At the CHGNet 0.3.0 (machine-learned potential) level, rock-salt SnS shows a bulk elastic modulus of 40 GPa. Measurements on SnS (Pnma) find a bulk modulus of 36.6 GPa (synchrotron powder XRD under pressure).